Compound, Space group, Case, Method, Remark, Result, observed
ZrCoZn5, P4/mmm, "-2.4% biaxial strain in the (001) plane, other dimensions held", r2SCAN, -, N(E) within ~0.2 eV of EF 0.602 states/eV per atom; elastic strain energy 14.59 meV/atom; average of the two in-plane principal stresses (tension taken as positive) -6.083 GPa, -
tetragonal Ag1 Ca2 Ga4 Pd3, "P-4m2, tetragonal", -, LAK, -, N(E) within ~0.2 eV of EF 0.512 states/eV per atom, -
Sc3CuO, Cmcm, at 1.5 GPa, PBEsol, -, N(E) within ~0.2 eV of EF 0.858 states/eV per atom, -
orthorhombic Cu2 Ge1 S3, "Imm2, orthorhombic", +1.5% biaxial strain in the (001) plane, vdW-DF3-opt1, -, N(E) within ~0.2 eV of EF 0.111 states/eV per atom, -
tetragonal Ir6 Sc1 V1, "P4/mmm, tetragonal", +2.25% shear strain between [100] and [001], TPSS, -, N(E) within ~0.2 eV of EF 0.761 states/eV per atom, -
monoclinic As1 S2 Sn1 Y4, "P2/m, monoclinic", -, HSE06, -, N(E) within ~0.2 eV of EF 0.263 states/eV per atom; G_VRH 48.91 GPa; modulus of elasticity (Hill average) 120.7 GPa; Poisson's ratio (Voigt–Reuss–Hill average) 0.234; vL (polycrystal) 5.172 km/s; S-wave velocity of the polycrystalline material 3.049 km/s, -
rhombohedral Co1 O2 Pt1, "R-3m, rhombohedral", -3% uniaxial strain along [1-100], PBEsol, -, N(E) within ~0.2 eV of EF 0.197 states/eV per atom; average electron speed at the Fermi level 5.769 10⁵ m/s; elastic strain energy 8.131 meV/atom; uniaxial tensile stress (negative in compression) -8.834 GPa, -
tetragonal Cr1 Fe2 Ni5, "I4/mmm, tetragonal", -1% biaxial strain in the (001) plane, r2SCAN, doubtful: it relaxed to a cell whose proportions differ from the given one's by over 8%, N(E) within ~0.2 eV of EF 0.735 states/eV per atom; electron spin polarization in an energy window around EF -20.92 %; maximum atom-resolved spin moment 3.144 Bohr magnetons; elastic strain energy 1.298 meV/atom; average of the two in-plane principal stresses (tension taken as positive) -1.528 GPa, -
Ti3Mo2Cu, P-3m1, on the lattice of Ti3Ni2Cu, BLYP, -, N(E) within ~0.2 eV of EF 0.851 states/eV per atom, -
Mn5Pd, P-3m1, -, HISS, doubtful, N(E) within ~0.2 eV of EF 0.735 states/eV per atom, -
RaIrPdSe6, P-6m2, -, SCAN, doubtful: the cell's symmetry or starting geometry may have kept it from a lower structure, N(E) within ~0.2 eV of EF 0.491 states/eV per atom, -
orthorhombic Rh1 V1, "Cmmm, orthorhombic", "-2.25% uniaxial strain along [010], other dimensions held", LDA, -, N(E) within ~0.2 eV of EF 0.815 states/eV per atom; average electron speed at the Fermi level 2.690 10⁵ m/s, -
Ta3B4, Immm, +4.5% shear strain between [100] and [001], optB88-vdW, -, N(E) within ~0.2 eV of EF 0.259 states/eV per atom, -
orthorhombic Ag1 Cu1 Ir4, "Amm2, orthorhombic", -1.2% uniaxial strain along [010], HSE06, -, N(E) within ~0.2 eV of EF 0.664 states/eV per atom; elastic strain energy 2.464 meV/atom; uniaxial tensile stress (negative in compression) -3.899 GPa, -
cubic Nb, "Im-3m, cubic", -, HSE06, -, N(E) within ~0.2 eV of EF 1.246 states/eV per atom; average electron speed at the Fermi level 6.732 10⁵ m/s, -
tetragonal Au2 Ge2 Np1, "I4/mmm, tetragonal", -, r2SCAN, not the ground state, N(E) within ~0.2 eV of EF 0.267 states/eV per atom; electron spin polarization in an energy window around EF 3.71 %; maximum atom-resolved spin moment 3.918 Bohr magnetons, -
cubic H6 Mn1 Na1 Pb1, "F-43m, cubic", -, PBEsol, -, N(E) within ~0.2 eV of EF 0.362 states/eV per atom; electron spin polarization in an energy window around EF -100 %; maximum atom-resolved spin moment 2.026 Bohr magnetons, -
rhombohedral Co1 Cr1 F6, "R-3, rhombohedral", -, MGGAC, -, N(E) within ~0.2 eV of EF 0.644 states/eV per atom; electron spin polarization in an energy window around EF -100 %; maximum atom-resolved spin moment 3.209 Bohr magnetons, -
orthorhombic Al1 Cu1 Ni1, "Imma, orthorhombic", -, HSE06, -, N(E) within ~0.2 eV of EF 0.358 states/eV per atom, -
1T-VSe2, P-3m1, at 1 GPa, PBEsol, -, N(E) within ~0.2 eV of EF 0.578 states/eV per atom; average electron speed at the Fermi level 3.023 10⁵ m/s; electron spin polarization in an energy window around EF -0.98 %; maximum atom-resolved spin moment 0.678 Bohr magnetons, -
hexagonal Pd1 Se1, "P63mc, hexagonal", -, LDA, -, N(E) within ~0.2 eV of EF 0.822 states/eV per atom; average electron speed at the Fermi level 4.762 10⁵ m/s; total energy with respect to the R-3m structure 181.1 meV/atom, -
rhombohedral ordered BaGa0.5Al0.5, "R3m, rhombohedral", -, PBEsol, doubtful, N(E) within ~0.2 eV of EF 0.702 states/eV per atom; average electron speed at the Fermi level 2.382 10⁵ m/s, -
hexagonal Sc1 V2, "P6/mmm, hexagonal", -, HSE06, -, N(E) within ~0.2 eV of EF 0.548 states/eV per atom; average electron speed at the Fermi level 4.386 10⁵ m/s, -
trigonal S2 Ta1 Te2 Ti1, "P3m1, trigonal", -, rev-vdW-DF2, -, N(E) within ~0.2 eV of EF 0.620 states/eV per atom, -
Sn2MnTe4, R-3m, on the lattice of Ge2MnTe4, v2-sregTM, -, N(E) within ~0.2 eV of EF 0.392 states/eV per atom; electron spin polarization in an energy window around EF 42.94 %; maximum atom-resolved spin moment 3.773 Bohr magnetons, -
orthorhombic Ag1 In5, "Cmmm, orthorhombic", "+1.6% biaxial strain in the (100) plane, other dimensions held", r2SCAN, -, N(E) within ~0.2 eV of EF 0.423 states/eV per atom; elastic strain energy 3.878 meV/atom; average of the two in-plane principal stresses (tension taken as positive) 1.504 GPa, -
orthorhombic Co1 Ni1 Sc6, "Pmmm, orthorhombic", -, BEEF-vdW, -, N(E) within ~0.2 eV of EF 1.482 states/eV per atom; electron spin polarization in an energy window around EF -2.50 %; maximum atom-resolved spin moment 0.445 Bohr magnetons, -
tetragonal Co1 Ni1, "P4/nmm, tetragonal", -, SCAN, -, N(E) within ~0.2 eV of EF 0.831 states/eV per atom; average electron speed at the Fermi level 3.682 10⁵ m/s; electron spin polarization in an energy window around EF -69.55 %; maximum atom-resolved spin moment 1.910 Bohr magnetons, "Co1 Ni1 (alloy, Fm-3m): ordered moment 1.8 μB (for Co, neutron diffuse scattering)"
Pd5Li2Sb, I4/mmm, on the lattice of Pd5Cu2Sb, HSE06, -, N(E) within ~0.2 eV of EF 0.287 states/eV per atom, -
tetragonal Co3 Rh1 Zr4, "P4/mmm, tetragonal", -, PBEsol, -, N(E) within ~0.2 eV of EF 1.049 states/eV per atom, -
tetragonal Cu1 Ni6 W1, "P4/mmm, tetragonal", -, LDA (VWN), -, N(E) within ~0.2 eV of EF 0.748 states/eV per atom, -
NiPt, Amm2, +1% uniaxial strain along [001], TASK, -, N(E) within ~0.2 eV of EF 1.377 states/eV per atom; electron spin polarization in an energy window around EF -80.53 %; maximum atom-resolved spin moment 0.980 Bohr magnetons, "unstrained Ni0.5Pt0.5 (alloy, Fm-3m): ordered moment 0.28 μB (for Ni, magnetic diffuse neutron scattering)"